Crystal  Space group  System  measured  Functional  Remark  Electron affinity [eV]
GaP (gallium(III) phosphide)  -  (110) surface plane, 9.6 Å slab  electron affinity 3.74 eV ((110) face, photoemission ionisation energy less the band gap)  PBE0@PBE  -  3.87
CdI2-type hafnium diselenide  -  sheet, 3-layer-thick film  -  r2SCAN+rVV10  -  5.09
trigonal Al2GaP2As  P3m1, #156  (11-20) surface plane, 7.8 Å slab  -  revPBE+D3(BJ)  -  4.15
ZrO2  -  (100) film, about 8 Å thick, with S for the outermost O  -  HSE06@PBE  -  4.65
K2Te  Fm-3m  (111) surface, 9.5 Å film  -  r2SCAN  -  1.09
monoclinic InScLa2O6  P21/c, #14  (010) surface plane, 5.9 Å slab  -  PBEsol  -  2.61
monoclinic GaPN2O  Cm, #8  (010) surface plane, 8.8 Å slab  -  PBE0@PBE  -  3.44
tetragonal InScY2N4  I-4m2, #119  (100) surface plane, 9.6 Å slab  -  PBE0+D3(BJ)  -  1.73
trigonal Zn2CdMgS4  P3m1, #156  (11-20) surface plane, 5.9 Å slab  -  PBE  -  3.26
tetragonal Zn5S4Te  I-4m2, #119  (100) surface plane, 5.9 Å slab  -  PBE  doubtful: the cells may differ in a second way, such as a distortion that only some of them made, so their differences needn't come from the stated change  3.64
cubic InAs (indium(III) arsenide)  Pa-3, #205  (001) surface plane, 11.1 Å slab  InAs (F-43m): electron affinity 4.9 eV (300 K)  PBEsol  -  4.41
orthorhombic In2SeS  Pmn21, #31  (100) surface plane, 8.1 Å slab  -  AM05  -  4.42
monoclinic Sn2GeSe6  C2/m, #12  sheet, 1-layer slab  -  vdW-DF-cx  -  5.53
CuI  P3m1  sheet, 2 layers  CuI (F-43m): electron affinity 2.1 eV  PBEsol+D3(BJ)  -  2.93
trigonal Hf2P2S  P-3m1, #164  (10-11) surface plane, 6.2 Å slab  -  PBE  -  3.33
NiBr2  R-3m  sheet, 3 layers  -  r2SCAN+rVV10  -  4.89
In6SbAs2P3  P31m  (10-10) surface, 19.5 Å film  -  r2SCAN  -  4.16
SiGe  R-3m  (11-20) surface, 7.9 Å film, hydrogen-capped  -  PBEsol  -  3.55
monoclinic AgKSb2S4  C2, #5  (100) surface plane, 10.2 Å slab  -  PBE+D4  -  3.60
orthorhombic TiSiO4 (titanium orthosilicate)  Cmmm, #65  (100) surface plane, 12.5 Å slab  -  PBE  -  6.29
rhombohedral GaInAsSb  R3m, #160  (11-20) surface plane, 6.6 Å slab  -  PBE  -  4.42
rhombohedral CdCl2 (cadmium(II) chloride)  R-3m, #166  sheet, 2-layer-thick film  -  PBE+D3(BJ)  -  4.22
3C-silicon carbide  -  (110) surface plane, 4.6 Å thick hydrogen-passivated film  -  r2SCAN  -  2.37
alpha-quartz silicon dioxide  P3221, #154  (0001) surface plane, 9.1 Å slab  SiO2 (amorphous): electron affinity 0.9 eV (300 K, approximate)  LDA  -  4.60
monoclinic Sn2Pb3S5  C2/m, #12  (010) surface plane, 4.2 Å slab  -  HSE06  -  3.03
trigonal HgSrBaAs2  P3m1, #156  (11-20) surface plane, 4.6 Å slab  -  PBEsol  -  3.22
trigonal Ga3P2Sb  P3m1, #156  (11-20) surface plane, 7.9 Å slab  -  HSE06  -  3.86
Li4Cl3Br  R-3m  (11-20) surface, 9.3 Å film  -  PBEsol  -  1.29
CaCl2-type calcium bromide  Pnnm, #58  (001) surface plane, 4.3 Å slab  -  optB86b-vdW  -  2.73
trigonal AlGaN2  P3m1, #156  (11-20) surface plane, 9.5 Å slab  -  r2SCAN  -  3.33
chalcopyrite AgInSe2  I-42d  (110) surface, 8.6 Å film  -  rev-vdW-DF2  -  4.77
orthorhombic PbO (lead monoxide)  Pmn21, #31  sheet, 2-layer-thick film  -  rev-vdW-DF2  -  2.77